| formula | symmetry | case | functional | remark | result | lab value |
|---|---|---|---|---|---|---|
| CsKPt2O4(010) surface | Amm2, #38 | 10.2 Å thin film | HSE06 | - | theoretical bandgap energy 0.00 eV | - |
| Nb6CP2(110) surface | C2/m, #12 | 6.3 Å thin film | HSE06 | doubtful: it includes the strain energy of another functional's geometry | surface energy γ 2.81 J/m2 | - |
| Sn2TaSe6 | R-3 | - | HSE06+D3(BJ) | - | density of states within about 0.4 eV of the Fermi energy 0.183 states/eV per atom | - |
| Zr4Ta2Si5 | C2/m | - | PBEsol | - | density of states within about 0.4 eV of the Fermi energy 0.453 states/eV per atom; isotropic shear modulus μ (Hill approximation) 45.03 GPa; Hill-averaged Young's modulus 118.4 GPa; Γ-point frequency of the computational cell's topmost phonon branch 427.4 cm-1; Poisson's ratio (Voigt–Reuss–Hill average) 0.315; longitudinal sound velocity vl (polycrystalline) 4.938 km/s | - |
| Y2ScC | C2/c, #15 | - | r2SCAN-L | doubtful: it includes the strain energy of another functional's geometry | E_mix (ref. Y3C and Sc3C, both Immm) 32.68 meV per atom | - |
| Nb6IrSn | Pm-3, #200 | Zn-on-Sn substitution (Zn(Sn)), 1 out of 4 | PBEsol | - | density of states within about 0.4 eV of the Fermi energy 1.004 states/eV per atom | - |
| ScCu4Ga3O8 | P2/m, #10 | neutral O-site vacancy (V(O)) (site 2 of 4), 32-atom supercell | HSE06 | - | theoretical largest energy gap near the Fermi level 2.577 eV; theoretical energy gap between occupied and unoccupied states 2.577 eV | - |
| Y2Sc3InN6 | Pmmm, #47 | Cd-on-In substitution (Cd(In)), 1 out of 4 | PBEsol | - | substitutional energy 1.09 eV | - |
| ScNiLiAl | Imm2 | - | optB88-vdW | - | density of states within about 0.4 eV of the Fermi energy 0.786 states/eV per atom | - |
| Sc2MnNiO6(010) surface | P2_1/c, #14 | 5.3 Å thin film | PBEsol+DMFT | not the ground state | theoretical bandgap energy 1.59 eV | - |
| BaPd2SnSb(010) surface | P2_1/m, #11 | 7.0 Å thin film | r²SCAN | - | surface energy γ 0.79 J/m2 | - |
| Fe(001) surface | Fm-3m, #225 | 3.4 Å thin film | vdW-DF-C09 | - | WF 4.66 eV | Fe (Im-3m): work function = 4.67 eV ((001) face) |
| TiZn6(0001) surface | R-3m, #166 | 6.9 Å thin film | HSE06 | - | WF 3.86 eV | - |
| Cs4La4Bi4SeS | Cmmm, #65 | - | PET-OMat-S (machine-learned potential) | - | Γ-point frequency of the computational cell's topmost phonon branch 289.9 cm-1; E_mix (ref. Cs2La2Bi2S and Cs2La2Bi2Se, both I4/mmm) -0.692 meV per atom | - |
| MgC2(100) surface | P4_2/mnm, #136 | 15.7 Å thin film | HISS | - | theoretical bandgap energy 3.81 eV | - |
| YCoAl2(001) surface | Cmcm, #63 | 10.5 Å thin film | PBEsol | - | WF 3.99 eV | - |
| SiGeS4 | P2_1, #4 | - | rVV10 | - | incompressibility 19 GPa | - |
| Zr2Mo3Si4(010) surface | P2_1/c, #14 | 6.7 Å thin film | MACE-MPA-0 (machine-learned potential) | - | surface energy γ 2.38 J/m2 | - |
| BaCuBi | P-6m2, #187 | Ag-on-Cu substitution (Ag(Cu)), 1 out of 8 | mBEEF | doubtful: it includes the strain energy of another functional's geometry | substitutional energy -0.32 eV | - |
| Ga3AlP3Sb(11-20) surface | R3m, #160 | 6.0 Å thin film | PBEsol+D3(BJ) | - | electron affinity χ 4.85 eV | - |
| SnZrCl6 | R-3 | Al substituting for Sn, 1 in 4 | HSE06 | doubtful: it includes the strain energy of another functional's geometry | substitutional energy -0.41 eV | - |
| La2Pt3Zn2 | P2_1/m, #11 | Au-on-Zn substitution (Au(Zn)), 1 out of 8 | optPBE-vdW | - | density of states within about 0.4 eV of the Fermi energy 0.502 states/eV per atom | - |
| gamma-CuTi-type TiAg | - | Cd-on-Ag substitution (Cd(Ag)), 1 out of 16 | r2SCAN+rVV10 | - | density of states within about 0.4 eV of the Fermi energy 0.536 states/eV per atom | - |
| ScCo6Ge4Si2 | P6/mmm, #191 | - | PET-OMat-S (machine-learned potential) | - | C44 78.18 GPa; Poisson's ratio (Voigt–Reuss–Hill average) 0.262; longitudinal sound velocity vl (polycrystalline) 6.320 km/s; isotropic aggregate VS 3.588 km/s; elastic Debye temperature θD 507.4 K | - |
| Ba2Ga3Al | Fmmm, #69 | neutral Ba self-interstitial (Ba(i)), pure-element reservoirs, 24-atom supercell | PBEsol | - | defect formation energy 1.28 eV | - |
| AuIn2Sn2Sb | R-3m | neutral In vacancy, 24-atom cell | HSE06 | doubtful | density of states within about 0.4 eV of the Fermi energy 0.416 states/eV per atom | - |
| Cs4MgP2 | R-3m, #166 | - | WC | - | theoretical bandgap energy 0.57 eV | - |
| Cd4Al6O12S | I-43m | neutral Cd vacancy, 46-atom cell, from the pure elements | r2SCAN+D4 | - | defect formation energy 6.76 eV | - |
| AgCuAl4 | P3m1 | neutral Al-on-Cu antisite, 24-atom cell | OFR2 | - | density of states within about 0.4 eV of the Fermi energy 0.296 states/eV per atom | - |
| Ti2SnN | P63/mmc | - | PET-OMAD-S (machine-learned potential) | - | volume per atom 14.0 Å^3/atom | - |
| ZrCoGa | P-62m | (10-10) surface, 19.8 Å film | optPBE-vdW | doubtful: it includes the strain energy of another functional's geometry | surface energy γ 1.96 J/m2 | - |
| NaBaBO3 | C2/m, #12 | - | PBEsol+D3(BJ) | - | theoretical largest energy gap near the Fermi level 3.765 eV; theoretical energy gap between occupied and unoccupied states 3.765 eV | - |